Calculated properties

When beta-lead dioxide is calculated with DFT (LDA), the atomic volume is 13.8 Å³ per atom. In experiments on it, the volume is 13.88 Å³/atom (diffraction). We ran r2SCAN0 on NiLaO2 (P4/mmm) and found that its elastic stiffness constant C33 is 259 GPa, its elastic stiffness constant C44 is 62.6 GPa and its elastic stiffness constant C66 is 109 GPa. When defect chalcopyrite HgGa2S4 (I-4) (on the r2SCAN structure) is calculated with hybrid DFT (HSE06), the computed minimum direct band gap is 2.66 eV. As measured, HgGa2S4 (I-4) has a smallest direct gap of 2.84 eV (thiogallate, 300 K, optical). When HoRh (Pm-3m) is calculated with DFT (LDA), the formation energy per atom is -0.90 eV atom⁻¹. Measurements on it find a formation enthalpy of -174 kJ/mol, or -0.904 eV/atom (298 K, high temperature calorimetry). When tantalum trichloride (C2/m) is calculated with PBE+D3, the formation energy per atom is -1.28 eV atom⁻¹. In the lab, TaCl3 (phase not stated) shows a formation enthalpy of -540 kJ/mol. We ran evGW0 on chalcopyrite cadmium germanium arsenide (on the r2SCAN+rVV10 structure) and found that its computed energy gap is 0.47 eV. In the lab, it shows a band gap of 0.54 eV (298 K). We ran revPBE+D3 on FeGeO6H6 (P1) (remark: D3 may have made this false) and found that its computed minimum direct band gap is 0.31 eV. When bismuth zinc oxyborate (Pba2) is calculated with hybrid DFT (HSE06), the elastic stiffness constant C33 is 176 GPa, the elastic stiffness constant C44 is 56.8 GPa and the elastic stiffness constant C66 is 49.5 GPa.